{"compound": "KOs₂O₆", "space_group": "Fd-3m", "method": "BLYP", "calculated band gap [eV]": 0.00, "measured": "band gap 0 eV (β-pyrochlore, a metal, no gap)"}
{"compound": "orthorhombic cadmium stannate", "method": "r2SCAN meta-GGA", "lattice constant a [Å]": 5.586, "lattice constant b [Å]": 9.935, "lattice constant c [Å]": 3.200, "measured": "a = 5.546, b = 9.888, c = 3.193 Å (diffraction, on the paper's own axes)"}